compound & symmetry & case & expt. & theory & remark & calculated band gap [eV] \\
\hline
La3Tl3S3TeSe2 & Cm & - & - & evGW@r2SCAN & - & 3.21 \\
ordered Mg0.5Zn0.5S & I-42d & external pressure of 2 GPa & - & HSE06 & - & 4.07 \\
Ag4Pt2GaGe & P-6m2 & - & - & WC & - & 0.00 \\
Sb2Te3 & I41md & - & Sb2Te3 (R-3m): band gap 0.3 eV (300 K) & PBEsol & - & 0.00 \\
Zn2SnPbSb4 & I-4 & at 6 GPa & - & HSE06 & doubtful & 0.31 \\
Rh3Pt3Au2Zn4 & I4/mmm & -2.4% [001] uniaxial strain & - & r2SCAN+SOC & - & 0.00 \\
Ba3In2P4 & C2/c & - & - & HSE06 & - & 1.82 \\
ScZrGa & P4/nmm & - & - & HSE06 & - & 0.00 \\
CaMg3Au4 & P4/mmm & - & - & LDA & - & 0.00 \\
Ga3P2As & Imm2 & - & - & PBEsol & - & 1.29 \\
ordered W0.5Mo0.5S2 & P-6m2 & +1.5% equibiaxial strain in (0001) & unstrained W0.5Mo0.5S2 (alloy, P63/mmc): band gap 1.4 eV (photoluminescence at ambient conditions) & N12-SX & - & 1.02 \\
GaAlNAs & P2221 & -1% equibiaxial strain in (010) & - & N12-SX & - & 0.00 \\
AlSc2Zr & P4/mmm & - & - & HSE06 & - & 0.00 \\
xenotime-type gadolinium orthoarsenate & - & under +3.38% shear between [110] and [001] & - & PBE0 & - & 6.80 \\
MgZn3Se4 & R3m & - & - & PBEsol & - & 1.38 \\
trigonal silver fulminate (AgNCO) & R-3 & - & - & PBEsol & - & 2.88 \\